formula  symmetry  expt.  method  average volume per atom [Å³ per atom]
monoclinic FePdF₆  C2/m, No. 12  -  r²SCAN+U  18.2
monoclinic InTiBr₃  C2/m, No. 12  -  r²SCAN+U+rVV10  29.9
monoclinic NaLiOs₂O₆  Pc, No. 7  -  r²SCAN  10.4
triclinic PtAuSn₃Sb₃  P-1, No. 2  -  r²SCAN  26.9
AcAgSe2  I4/mcm  -  r²SCAN+rVV10  24.8
cubic CuBr  Fm-3m, No. 225  CuBr (F-43m): volume = 23.03 Å³/atom (diffraction)  HSEsol  18.7
double perovskite Cs₂NaScF₆  -  -  HSE06  17.7
monoclinic K₆LaSb₃  C2/m, No. 12  -  r²SCAN+rVV10  40.7
monoclinic TlHg₃O₂F₃  Cm, No. 8  -  r²SCAN+rVV10  16.4
tetragonal KAg₂F₄  I4/mmm, No. 139  -  r²SCAN  16.9
orthorhombic YMnNi  Cmcm, No. 63  -  r²SCAN  17.2
trigonal LiH₆AsO₆  P31c, No. 159  -  r²SCAN+rVV10  7.1
1T-SnSe2  P-3m1  volume = 25.74 Å³/atom (diffraction)  r²SCAN+rVV10  26.4
rhombohedral PdIrF₆  R-3, No. 148  -  r²SCAN  13.2
RbBeH3  Pm-3m  RbBeH3 (P21/c): volume = 19.37 Å³/atom (diffraction)  r²SCAN  10.5
orthorhombic CdSnSeCl₂  Cmcm, No. 63  -  r²SCAN+rVV10  25.8
orthorhombic CrRuO₄  Cmmm, No. 65  -  r²SCAN+U  10.1
triclinic K₂Tl₂Al₃F₁₃  P-1, No. 2  -  r²SCAN+rVV10  15.1
orthorhombic Li₄BN₂(N₃)  Cmmm, No. 65  -  r²SCAN+rVV10  12.2
hexagonal KPt₂Al  P6₃/mmc, No. 194  -  r²SCAN  24.9
nowackiite (Cu₆Zn₃As₄S₁₂)  -  -  r²SCAN  19.1
orthorhombic NbCuBe₄  Cmmm, No. 65  -  r²SCAN  10.1
monoclinic AlRuO₄  C2/m, No. 12  -  r²SCAN+rVV10  9.7
rhombohedral Ca₃ZnMnO₆  R-3c, No. 167  -  r²SCAN+U  11.6